Simulation summary

According to HSE06@PBE, C5Hf2Si3 (P3m1) has a computed largest eigenvalue gap in the neighborhood of the Fermi level of 2.042 eV and a computed gap between the highest occupied and lowest unoccupied levels of 2.042 eV.
At the PBEsol level, γ-gallium selenide (R3m) (biaxially strained by -1.5% in the (0001) plane) shows a computed largest eigenvalue gap in the neighborhood of the Fermi level of 1.058 eV and a computed gap between the highest occupied and lowest unoccupied levels of 1.058 eV. Experiment gives unstrained GaSe (R3m) a band gap of 2.0 eV.
According to PBEsol+D3(BJ), a neutral Si interstitial in Mg2SnSiN4 (I-4) (32-atom cell) has a computed largest eigenvalue gap in the neighborhood of the Fermi level of 0.919 eV and a computed gap between the highest occupied and lowest unoccupied levels of 0.919 eV.
According to r2SCAN, a neutral bismuth antisite on the selenium site in a sheet of BiSbSeTe2 (calculated in a cell of 20 atoms) has a computed largest eigenvalue gap in the neighborhood of the Fermi level of 0.440 eV and a computed gap between the highest occupied and lowest unoccupied levels of 0.000 eV.